Calculated properties

cubic Ag2TeO4 in Fd-3m | DFT-r2SCAN | relative mass loss Δm/m0 for the first O2 release step 2.9 %
monoclinic platinum aluminum germanide (Pt2AlGe) in P21/c, (1 0 -1) slab | DFT-PBEsol | surface energy σ 1.44 J/m2
monoclinic TaMoSe2S2 in P2/c | DFT-r2SCAN | formation enthalpy -0.95 eV/atom
monoclinic calcium tin arsenide (Ca4SnAs4) in P21 | r2SCAN+rVV10 | ρ 4.08 g/cm3 | cohesive energy 3.84 eV/atom
monoclinic intermetallic TaNi2Pd in P21/m, (0 0 1) slab, slab: large | the study of adsorption in BEEF-vdW (on RPBE's structures) | BEEF-vdW ensemble uncertainty in the C adsorption energy 0.27 eV | BEEF-vdW ensemble uncertainty in the O adsorption energy 0.17 eV | BEEF-vdW ensemble standard deviation of E_ads(C) − E_ads(O) 0.37 eV
hexagonal intermetallic Pt3Sn in P63/mmc, (10-10) slab | DFT-r2SCAN | surface energy σ 1.32 J/m2
YGeTe3 in P-31c | DFT-r2SCAN | shear modulus G 11 GPa | Young's modulus of elasticity 27 GPa
rhombohedral intermetallic Li3Ni2 in R-3m | DFT-PBEsol | ρ 3.78 g/cm3 | decomposition energy (negative if stable) 65 meV per atom | Fermi-level density of states 0.58 per eV per atom
Ni4AgBi5 in Cmcm, (401) surface, no spin | r2SCAN+rVV10 | surface energy σ 0.90 J/m2
monoclinic CaBiO2Cl in P21/m | r2SCAN+rVV10 | average volume per atom 19.4 Å^3/atom
trigonal La5Ge2Se2 in P-3m1 | r2SCAN+D4 (remark: the magnetic order is undecided) | net spin moment 0.19 μB/atom
ScInI6 in P-31m | DFT-r2SCAN | calculated energy gap 1.60 eV
Lu2WO6 in P2/c, no spin | DFT-HSE06 | average volume per atom 12.0 Å^3/atom [measured: Lu2WO6 (P2/c): volume 11.96 Å³/atom (300 K, diffraction)]
orthorhombic cesium scandium oxide (CsScO2) in Pna21 | DFT-r2SCAN | ρ 4.14 g/cm3 | decomposition energy (negative if stable) -20 meV per atom | cohesive energy 5.52 eV/atom
cubic ordered Mg1.5Zn0.5Pt in Fd-3m, no spin | DFT-r2SCAN | average volume per atom 17.1 Å^3/atom
α-LaB3O6 | DFT-PBEsol | calculated minimum vertical gap between the valence and conduction bands 4.87 eV
trigonal intermetallic TiCoRu2Al2 in P3m1 | DFT-r2SCAN (remark: the magnetic order is undecided) | net spin moment 0.02 μB/atom
Ca3Ga2Sn3O12 in I41/acd | DFT-r2SCAN | formation enthalpy -2.40 eV/atom
tetragonal calcium titanium oxide (Ca2Ti4O7) in I4/mmm, (1 0 1) slab | DFT-r2SCAN | surface energy σ 1.01 J/m2
trigonal LiMg2AsI2 in P-3m1, (01-11) slab | r2SCAN+rVV10 | surface energy σ 0.37 J/m2
trigonal Si5As3H in P-3m1 | DFT-r2SCAN | formation enthalpy -0.05 eV/atom
Y3Ru4Al12 in P63/mmc | DFT-r2SCAN | B0 131 GPa
cubic lead rhodium oxide (Pb2Rh2O7) in Fd-3m | DFT-r2SCAN | formation enthalpy -1.11 eV/atom
rhombohedral tantalum iron germanide (Ta2Fe3Ge2) in R3m, (01-18) slab, no spin | DFT-r2SCAN (remark: may be polar) | surface energy σ 2.61 J/m2
Tl2Th2O5 in C2/m | DFT-r2SCAN | formation enthalpy -2.77 eV/atom
tetragonal Ac3GeTe2I in I4122 | r2SCAN+rVV10 | average volume per atom 41.5 Å^3/atom
La2Ga4O9 in Pnma | r2SCANh | calculated energy gap 4.42 eV
cubic intermetallic Y2Pd in Fd-3m, (3 1 1) slab | DFT-r2SCAN | surface energy σ 1.13 J/m2
tetragonal magnesium indium aluminum sulfide (MgInAlS4) in P4122 | r2SCAN+rVV10 | formation enthalpy -1.23 eV/atom
monoclinic Cs3Ga3Te2S4 in C2/c | DFT-r2SCAN | formation enthalpy -1.11 eV/atom
GeSe2 in P21/c | DD-RSH-CAM with spin-orbit coupling | calculated bandgap difference (lowest direct − fundamental, DD-RSH-CAM) 0.43 eV
monoclinic bismuth rhodium telluride (BiRh2Te3) in P21/m | DFT-r2SCAN | net spin moment 0.00 μB/atom